Formula	Space group	Case	Theory	Theoretical bandgap energy [eV]	experiment
Al6GaP4As3	R3m	biaxially strained by -1.6% in the (0001) plane	DFT-HSE06	1.62	-
Xe (xenon)	Im-3m	-	HSE06+D3	7.38	Xe (Fm-3m): band gap 9.33 eV (limit of the j=3/2 exciton series)
ZrTe3 (zirconium tritelluride)	P4/nmm	-	SG4	0.00	ZrTe3 (monoclinic, P21/m): band gap 0 eV (a metal, no gap)
Mg4Ir3RhPt4Zn4	P-43m	-	DFT-PBEsol	0.00	-
GaAl2P3	P3m1	+0.8% uniaxial strain along [0001]	DFT (LDA)	1.41	-
HfZrMoS6	P312	-	TPSS	0.00	-
In2Ga3P5	Imm2	biaxially strained by -1.6% in the (100) plane	DFT-HSE06	1.93	Ga0.6In0.4P (alloy, F-43m): band gap 1.85 eV (approximate; 30-35 nm film made by In ion implantation of GaP(111) and annealing)
AgScInAl	Pmmm	[010] axis strained uniaxially by +1.5%	DFT-HSE06	0.00	-
SnCd3SeTe3	R3m	-	DFT-HSE06	0.98	-
Ga2AlAs3	Cm	-	HSE06@PBE	1.52	-
lithium niobate-type zinc metagermanate	-	-	DFT-HSE06	3.63	-
Sn3P4	P-43m	-	AM05	0.86	-